First-principles data

## AlCu (R-3m)
EAM (force field) results
remark: doubtful: it relaxed to a cell whose proportions differ from the given one's by over 8%
mean atomic volume: 14.4 Å^3/atom
observed: AlCu (C2/m): volume = 14.03 Å³/atom (diffraction)

## CoCu$_{2}$Ni (Imm2), under uniaxial strain of +3% in the [001] direction, other dimensions fixed
DFT (PBE) results
magnetic moment per atom: 0.50 μB/atom